When Pb0.5Sn0.5Te (alloy, cubic rocksalt, Fm-3m) is measured, the highest zone-centre phonon is 41.13 cm⁻¹ (300 K, inelastic neutron scattering). At the DFT (PBE) level, PbSnTe2 [R-3m, no. 166] (remark: without LO-TO splitting) shows a top optical phonon of 104 cm-1.